Simulation summary

## orthorhombic NaO4ScZr [No. 26]
r2SCAN results
volume: 12.2 Å³/atom

## BeB2C2 [Pmmn]
AFQMC on cohesion (with the RPA's size correction) results
cohesive energy by AFQMC: 6.282 eV per atom
share of the cohesive energy that comes from correlation: 25 %

## AsP [R3m]
HSE06 results
theoretical band gap: 1.56 eV
experiment: P0.5As0.5 (alloy, Cmce): band gap 0.26 eV (absorption edge from polarised infrared reflection)

## NaAgGa2O4 [I-4]
r2SCAN results
magnetic moment: 0.00 μB/atom

## C15 CaIr2 [Fd-3m]
r2SCAN results
bulk modulus: 180 GPa

## Ga2AlAsSe3 [Cm], (20-1) surface
r2SCAN+rVV10 results
surface energy: 0.65 J/m2

## rhombohedral FeMn2O6Ta [No. 146]
the RPA on the spins' coupling (on r2SCAN+U's orbitals) results
lead of parallel spins by the RPA: -105 meV per magnetic atom

## orthorhombic Ni2P4Sr [No. 70]
PBEsol+DMFT at 600 K with a fixed double counting, paramagnetic results
paramagnet's gap by DMFT: 0.0 eV
mass enhancement by DMFT: 1.21
electronic heat capacity coefficient γ by DMFT, per formula unit: 7.0 mJ/(mol K²)
largest instantaneous local moment along one axis by DMFT: 0.97 μB
paramagnet's largest lasting local moment along one axis by DMFT: 0.07 μB

## hexagonal Li2O2
derived from r2SCAN and from the RPA on the volume (on r2SCAN's orbitals) results
shrinkage by the RPA: -0.9 %

## rhombohedral BaCN2
HSE06 results
theoretical band gap: 3.28 eV

## orthorhombic Bi2Ca3O [No. 63]
r2SCAN+rVV10 results
bulk modulus: 46 GPa

## monoclinic YPO4·2H2O [No. 15]
r2SCAN+D3 results
exfoliation energy: 50.2 meV/Å²